Calculations on Fe1 S4 Ta1 in Cmmm ((001) in-plane biaxial strain of +1%) with PBE yield a unit cell dimension a of 7.947 Å, a b-axis length of 8.245 Å, a unit-cell parameter c of 3.399 Å, a density ρ of 5.444 g/cm3, a mean nearest-neighbor separation of 2.327 Å and a shortest S nearest-neighbour distance of 2.247 Å.
Calculations on Ag1 F7 Mn3 in Imma with PBE+U yield a net magnetic moment μ of 0.00 Bohr magnetons per atom.
With PBE, we obtain for Ba2 O6 Sn1 Ti1 in Fm-3m ((001) in-plane biaxial strain of -1%) a density ρ of 6.561 g/cm3, a mean nearest-neighbor separation of 2.173 Å, a shortest O nearest-neighbour distance of 1.975 Å, a longest O–X distance (X = first-shell neighbor) of 2.115 Å and a lattice strain perpendicular to the (001) planes of 0.722 %.
Calculations on As1 In8 N7 in R3 with PBEsol yield a density ρ of 7.314 g/cm3, a mean nearest-neighbor separation of 2.184 Å, a unit cell dimension a of 8.893 Å, a unit-cell parameter c of 10.86 Å and an average nearest-neighbor distance at the 4-coordinate N site of 2.208 Å.
With TPSS, we obtain for C1 Ti1 W1 in P3m1 ((10-10) in-plane biaxial strain of +1%) a near-Fermi-level density of states (DOS, window half-width ≈ 0.2 eV) of 0.292 states/eV per atom and an average Fermi velocity of 2.245 10⁵ m/s.
Calculations on Al1 As3 Ga2 in P3m1 with PBEsol yield an incompressibility of 71 GPa.
Calculations on a sheet of TaWTe4 (-2% biaxial strain in its plane) with MS2 yield a near-Fermi-level density of states (DOS, window half-width ≈ 0.2 eV) of 0.732 states/eV per atom, an elastic strain energy of 10.36 meV atom⁻¹ and an average in-plane stress (tensile positive) of -2.167 N/m.
With revPBE, we obtain for Fe1 I1 P1 in Pmn21 ([010] axis strained uniaxially by +2%) a frequency of the lowest Γ-point optical mode (negative values denote imaginary frequencies) of 91.93 1/cm.
Calculations on ordered Hf0.5Zr0.5O2 in P-4m2 ([001] axis strained uniaxially by +3%) with r²SCAN yield an electron effective mass m* of 1.01 mₑ.
Calculations on alpha-gallium oxide in R-3c ([0001] axis strained uniaxially by +2%) with PBEsol yield an electron effective mass m* of 0.22 mₑ. As measured, Ga2O3 (alpha (corundum, rhombohedral), R-3c) has an electron mass of 0.316 m_e (film, along c, infrared ellipsometry).
With PBE, we obtain for an atomically thin sheet of Cd1 O2 Sn1 (remark: doubtful) an ionization energy of 5.10 eV.
With revPBE+D3(BJ), we obtain for arsenic telluride (As2Te3) in C2/m a V/N of 26.8 A^3/atom. Measurements on As2Te3 (C2/m) find a volume of 28.47 Å³/atom (diffraction).